Simulation summary

GaN (wurtzite), In content 8.33% of cation sites, film orientation (0001), +2% biaxial strain, Ga44In4N48 simulation cell, one quasi-random structure / r²SCAN+rVV10 (remark: not checked against measurements) / lattice constant a 3.271 Å / lattice constant c 5.163 Å
Ni3AuSi6 (R-3m) / DFT (r2SCAN) / hexagonal lattice constant a 3.749 Å / cell dimension c referred to hexagonal axes 33.662 Å
layered hexagonal (held flat) AlN with In on 16.7% of the cation sites, clamped to the wurtzite phase's (0001) plane at +2% biaxial strain, one quasi-random Al40In8N48 cell / DFT (PBEsol) (remark: not checked against measurements) / lattice constant a 3.242 Å / lattice constant c 4.527 Å
Hf0.5Zr0.5O2 in the polar orthorhombic Pca2_1 phase, film orientation (101), +1% biaxial strain, Hf16Zr16O64 simulation cell, one quasi-random structure / DFT (PBEsol) (remark: not checked against measurements) / lattice constant a 5.244 Å / cell parameter b 5.085 Å / lattice constant c 5.060 Å
GaN (wurtzite), Lu content 8.33% of cation sites, film orientation (0001), +1% biaxial strain, Ga44Lu4N48 simulation cell, one quasi-random structure / r²SCAN+rVV10 (remark: not checked against measurements) / lattice constant a 3.253 Å / lattice constant c 5.171 Å
Cr3Si-type AlMo3 / DFT (PBEsol) / a 4.9201 Å [experimental value: a = 4.95 Å (A15)]
polar orthorhombic (Pca21) HfO2 with Be on 3.12% of the cation sites and compensating vacancies on 1.56% of the O sites, (001) film at +2% biaxial strain, one quasi-random Hf31BeO63 cell / DFT (r2SCAN) (remark: not checked against measurements) / lattice constant a 5.353 Å / cell parameter b 5.146 Å / lattice constant c 4.998 Å
L12 LaSn3 (Pm-3m, #221) / DFT (r2SCAN) / a 4.801 Å [experimental value: a = 4.774 Å (quoted from Gambino et al.)]
polar Pca2₁ phase of ZrO2 with 6.25 cat.% Y and compensating vacancies on 1.56% of O sites, the Y filling adjacent cation planes perpendicular to b in turn, supercell of Zr30Y2O63, σ_ij = 0 for all components / r²SCAN+rVV10 / lattice constant a 5.283 Å / cell parameter b 5.076 Å / lattice constant c 5.108 Å
Pca2_1 ZrO2 with 12.5 cat.% Y clustered on adjacent cation sites and compensating V_O on 3.12% of O sites, supercell of Zr28Y4O62, σ_ij = 0 for all components / DFT (LDA) (remark: the polar phase is strongly distorted) / lattice constant a 5.194 Å / cell parameter b 5.062 Å / lattice constant c 5.087 Å
perovskite SrHfO3:Y,Nb (1 Y_Hf + 1 Nb_Hf per 8 f.u.), lowest-energy config. found, stress = 0, SG P-1, pseudocubic a ≤ b ≤ c / r²SCAN+rVV10 (remark: not checked against measurements) / a 4.081 Å / unit-cell edge length b 4.089 Å / lattice parameter c 4.090 Å / formula-unit volume 68.26 Å^3 / average M–X–M angle between connected octahedra 156.5 degrees / maximum deviation from 90° of the angles between lattice vectors 0.3 degrees
perovskite-structured LaScO3, equilibrium Pnma lattice, pseudocubic axes a, b, c from shortest to longest / DFT (PBEsol) / a 4.019 Å / unit-cell edge length b 4.031 Å / lattice parameter c 4.031 Å / formula-unit volume 65.31 Å^3
Y-doped wurtzite Zn0.67Mg0.33O with Y on 4.17% of cation sites and charge-compensating vacancies on 2.08% of cation sites, fully relaxed, single Zn29Mg16Y2O48 SQS / DFT (PBEsol) (remark: not checked against measurements) / lattice constant a 3.289 Å / lattice constant c 5.106 Å
Li4Sb4Sr3 (Immm, #71), c > b > a / DFT (r2SCAN) (remark: without dispersion, so weakly bound layers or chains may lie too far apart) / a 4.825 Å / cell parameter along the b axis 7.521 Å / lattice parameter c 15.877 Å [experimental value: a = 4.88, b = 7.5, c = 15.84 Å (diffraction, on the paper's own axes)]
wurtzite AlN alloyed with Ca and Ti at 8.33% and 8.33% of the cation sites, respectively, film orientation (0001), +2% biaxial strain, Al40Ca4Ti4N48 simulation cell, one quasi-random structure / r²SCAN+rVV10 (remark: not checked against measurements) / lattice constant a 3.244 Å / lattice constant c 4.936 Å
vacancy-compensated Ti-doped rocksalt Al0.75Sc0.25N (Ti on 12.5% and vacancies on 4.17% of all cation sites), fully relaxed, single Al28Sc12Ti6N48 SQS / DFT (r2SCAN) (remark: not checked against measurements) / lattice constant a 4.205 Å
wurtzite AlN with substitutional Ti (4.17% of cations) and substitutional C (4.17% of anions), fully relaxed, single Al46Ti2C2N46 SQS / DFT (LDA) (remark: not checked against measurements) / lattice constant a 3.106 Å / lattice constant c 4.941 Å
Zr-alloyed SrTiO3 perovskite with 1 Zr on the Ti sublattice per 4 formula units, film orientation: (111), biaxial strain: -2%, SG: P1, axes: pseudocubic, a ≤ b ≤ c / r²SCAN+rVV10 (remark: not checked against measurements; for one orientation of the dopants) / a 3.901 Å / unit-cell edge length b 3.911 Å / lattice parameter c 3.945 Å / formula-unit volume 60.14 Å^3 / average M–X–M angle between connected octahedra 166.5 degrees / maximum deviation from 90° of the angles between lattice vectors 1.6 degrees
coherent rutile TiO2/SnO2 multilayer with periodic (001) stacking, alternating 2 and 1 cation layers, zero stress, space group P21/c, ideal rutile axes with a ≤ b / DFT (PBEsol) (remark: not checked against measurements; the rutile cell can't hold a distortion that may lower it) / a 4.659 Å / unit-cell edge length b 4.660 Å / lattice parameter c 3.033 Å / formula-unit volume 32.92 Å^3 / maximum deviation from 90° of the angles between lattice vectors 0.1 degrees
polar o-ZrO2 with 6.25% of the cations replaced by Ti, film orientation (111), +1% biaxial strain, Zr30Ti2O64 simulation cell, one quasi-random structure / DFT (LDA) (remark: not checked against measurements) / lattice constant a 5.228 Å / cell parameter b 5.011 Å / lattice constant c 5.026 Å
polar o-ZrO2 with 6.25% of the cations replaced by Si, film orientation (111), -1% biaxial strain, Zr30Si2O64 simulation cell, one quasi-random structure / DFT (PBEsol) (remark: not checked against measurements) / lattice constant a 5.264 Å / cell parameter b 5.020 Å / lattice constant c 5.032 Å
calcium and zirconium co-doped zinc blende GaN, 16.7 at.% Ca and 16.7 at.% Zr on the cation sublattice, fully relaxed, single Ga32Ca8Zr8N48 SQS / DFT (r2SCAN) (remark: not checked against measurements) / lattice constant a 4.703 Å
polar Pca2₁ Hf0.5Zr0.5O2 containing Yb on 12.5% of cation sites together with compensating O-site vacancies on 3.12% of O sites, fully relaxed, single Hf14Zr14Yb4O62 SQS / r²SCAN+rVV10 (remark: not checked against measurements) / lattice constant a 5.246 Å / cell parameter b 5.070 Å / lattice constant c 5.116 Å
Zr-doped anatase TiO2 (1 Zr replacing Ti per 16 f.u.), fully optimized at 0 GPa, space group P-4m2, anatase prototype axes, a ≤ b / DFT (PBEsol) (remark: not checked against measurements) / a 3.783 Å / unit-cell edge length b 3.783 Å / lattice parameter c 9.637 Å / formula-unit volume 34.48 Å^3
GaN, layered hexagonal, buckling suppressed by constraint, Sc dopant on 50% of cation sites, on a wurtzite-phase (0001) template at +1% epitaxial strain, single quasirandom Ga24Sc24N48 supercell / r²SCAN+rVV10 (remark: not checked against measurements) / lattice constant a 3.417 Å / lattice constant c 4.647 Å
Zr-doped wurtzite Al0.75Sc0.25N with Zr on 6.25% of cation sites and charge-compensating vacancies on 2.08% of cation sites, film orientation (0001), +2% biaxial strain, Al32Sc12Zr3N48 simulation cell, one quasi-random structure / DFT (PBEsol) (remark: not checked against measurements) / lattice constant a 3.349 Å / lattice constant c 4.763 Å
wurtzite GaN with Sc on 4.17% of the cation sites, stress-free, one quasi-random Ga46Sc2N48 cell / r²SCAN+rVV10 / lattice constant a 3.190 Å / lattice constant c 5.183 Å
wurtzite Al0.75Sc0.25N with Zn on 2.08% of the cation sites and Zr on 2.08% of the cation sites, stress-free, one quasi-random Al34Sc12ZrZnN48 cell / DFT (PBEsol) (remark: not checked against measurements) / lattice constant a 3.238 Å / lattice constant c 5.007 Å
AlN, layered hexagonal, buckling suppressed by constraint, Sc dopant on 41.7% of cation sites, fully relaxed, single Al28Sc20N48 SQS / DFT (PBEsol) / lattice constant a 3.469 Å / lattice constant c 4.293 Å
rutile TiO2 with 1 Be for Ti and 2 Ta for Ti in 8 formula units, lowest arrangement found, stress-free, space group Cm, the ideal rutile cell's axes a ≤ b / DFT (PBEsol) (remark: not checked against measurements; the rutile cell is partly reconstructed) / a 4.618 Å / unit-cell edge length b 4.739 Å / lattice parameter c 2.935 Å / formula-unit volume 32.12 Å^3 / maximum deviation from 90° of the angles between lattice vectors 0.1 degrees
wurtzite AlN with Sr on 8.33% of the cation sites and Zr on 8.33% of the cation sites, stress-free, one quasi-random Al40Sr4Zr4N48 cell / DFT (PBEsol) (remark: not checked against measurements) / lattice constant a 3.225 Å / lattice constant c 5.092 Å
In-doped zinc-blende GaN (41.7% of cations replaced), fully relaxed, single Ga28In20N48 SQS / DFT (LDA) (remark: not checked against measurements) / lattice constant a 4.655 Å